Computed values

1. MnFe$_3$Si$_4$(0001) surface (R3): r²SCAN specific surface energy 2.13 J m⁻²
2. Sr2Nb5O9 (P4/mmm): r²SCAN formation energy from the elements -2.80 eV/atom
3. Ba$_3$La$_2$(CO$_3$)$_5$F$_2$ (C2/m): r²SCAN magnetic moment per atom 0.00 μB per atom
4. CdAl$_4$O$_7$ (C2/c): an optimally tuned hybrid (PBE-based, with a spin-orbit correction) min. direct gap minus E$_g$ (optimally tuned hybrid DFT) 0.00 eV
5. CuC3N3H4Cl (P-1): r²SCAN+rVV10 position of the hole polaron level relative to the valence band edge 0.70 eV, self-trapping energy of the hole polaron 0.309 eV
6. rock-salt yttrium(III) nitride: r²SCAN atomic volume 14.7 Å³/atom; vs experiment: volume 14.65 Å³/atom (diffraction)
7. Cd$_4$BeTe$_5$ (I-4), Bi dopant on a Te site: the study of a defect (r²SCAN+rVV10, against HSE06's band edges, with one trapped carrier's self-interaction removed) energy of formation of the defect with the Fermi energy at the gap centre, in the growth limit that favours it 0.97 eV, defect formation energy E$_f$ (most stable site, E$_F$ at mid-gap, growth conditions favoring the defect) 0.97 eV
8. BaSi (Cmcm): r²SCAN+rVV10 Wulff shape elongation 1.28, flatness of the crystal's equilibrium form 1.34, percentage of total facet area from the dominant form in the equilibrium morphology 48 %, ⟨γ⟩_Wulff 0.549 J m⁻², formation energy of a 5 nm nanoparticle -0.408 eV/atom, ECS sphericity 0.85